Computed values

formula	space group	method	remark	result	expt.
Be₂CuGaTe₄	I4̄2m, tetragonal	GAM	-	orientationally averaged electronic relative permittivity εr,∞ 9.356; mean long-wavelength refractive index 3.059	-
SnGe₄Si₇	P3m1, trigonal	HSE06 hybrid DFT	-	V/N 22.1 Å³ per atom	-
BaMgAu₂Al₂	P3̄m1, trigonal	HSE06 hybrid DFT	doubtful: it includes the strain energy of another functional's geometry	E_form -0.58 eV per atom	-
K₂SCl₄	I4/mmm, tetragonal	r2SCAN meta-GGA	-	calculated smallest valence-to-conduction band gap at the same k-point 2.557 eV	-
LuAuOS	Cmme	r2SCAN meta-GGA	without LO-TO splitting	ω_max(Γ) 531 cm⁻¹	-
Ca₃GeO	Imma, orthorhombic	r2SCAN meta-GGA	-	V/N 20.9 Å³ per atom	Ca3GeO (Pm-3m): volume = 21.14 Å³/atom (diffraction)
CaAlGaSe₄	Ama2, orthorhombic	DFT (PBEsol)	-	εs 12.3	-
IrSi₂	Fm3̄m, cubic	HSE06 hybrid DFT	-	calculated energy band gap 0.00 eV	-